Heusler Co2MnGa (Fm-3m): calculated and measured properties

### Net moment
| source | value | notes |
|---|---|---|
| lab | 1.02 μB | saturation moment per atom |
| r2SCAN | 1.1 μB/atom | calculated |
| PBEsol | 1.018 μB/atom | calculated |
| PW91 | 1.028 μB/atom | calculated |
| LDA | 1.015 μB/atom | calculated |
| rVV10 | 1.018 μB/atom | calculated |
| LAK | 1.324 μB/atom | calculated |
| HSE06 | 1.87 μB/atom | calculated |
| HSEsol | 1.528 μB/atom | calculated |
| WC | 1.019 μB/atom | calculated |
| revPBE | 1.02 μB/atom | calculated |
| optB88-vdW+SOC | 1.014 μB/atom | calculated |
| PBE | 1.027 μB/atom | calculated |
| rMS-RPBEl | 1.036 μB/atom | calculated |
| PBEsol+SOC | 1.018 μB/atom | calculated |

### Band gap
| source | value | notes |
|---|---|---|
| lab | 0 eV | L2_1 full Heusler, metallic, no gap |
| PBE | 0.00 eV | calculated |
| SCAN | 0.00 eV | calculated |
| PBEsol+SOC | 0.00 eV | calculated |
| LDA | 0.00 eV | calculated |
| HSE12 | 0.00 eV | calculated |
| r2SCAN | 0.00 eV | calculated |
| WC | 0.00 eV | calculated |
| HSE06 | 0.00 eV | calculated |
| MS-PBEl | 0.00 eV | calculated |
| optB88-vdW+SOC | 0.00 eV | calculated |
| MS2 | 0.00 eV | calculated |
| LDA+SOC | 0.00 eV | calculated |
| HISS | 0.00 eV | calculated |
| N12 | 0.00 eV | calculated |

### Debye temperature
| source | value | notes |
|---|---|---|
| lab | 360 K | L21 full Heusler, single crystal, calorimetric, specific heat |
| PBE | 466.3 K | calculated |
| PBEsol | 485 K | calculated |
| LDA | 491.2 K | calculated |
| r2SCAN | 499.2 K | calculated |
| CHGNet 0.3.0 (machine-learned potential) | 338.1 K | calculated |
| MACE-MPA-0 (machine-learned potential) | 481.6 K | calculated |
| PBE, from the elastic constants | 450 K | calculated |
| SevenNet-l3i5 (machine-learned potential) | 364.8 K | calculated |
| PET-OMat-S (machine-learned potential) | 500.4 K | calculated |

### Lattice constant a
| source | value | notes |
|---|---|---|
| lab | 5.77 Å | L21 full Heusler, 300 K, powder XRD |
| r2SCAN | 5.677 Å | calculated |
| PBEsol | 5.633 Å | calculated |
| PBE | 5.716 Å | calculated |

### Formation energy
| source | value | notes |
|---|---|---|
| lab | -120 kJ/mol, or -0.312 eV/atom | formation enthalpy, powder, 298 K, high-temperature direct synthesis calorimetry |
| LDA | -0.221 eV/atom | calculated |
| rVV10 | -0.215 eV/atom | calculated |
| r2SCAN | -0.223 eV/atom | calculated |
| PET-OMat-S (machine-learned potential) | -0.251 eV/atom | calculated |
| MACE-MPA-0 (machine-learned potential) | -0.257 eV/atom | calculated |
| PBEsol | -0.252 eV/atom | calculated |
| r²SCAN-L | -0.28 eV/atom | calculated |
| r²SCAN+rVV10 | -0.27 eV/atom | calculated |
| PBE | -0.212 eV/atom | calculated |

### Resistivity at 300 K
| source | value | notes |
|---|---|---|
| lab | 130 μΩ cm | L2_1 full Heusler, single crystal, 290 K, electrical transport |
| PBEsol | 28 μΩ cm | calculated |
| phonons alone in PBEsol, with the spins held in order, at 300 K | 28.22 μΩ cm | calculated |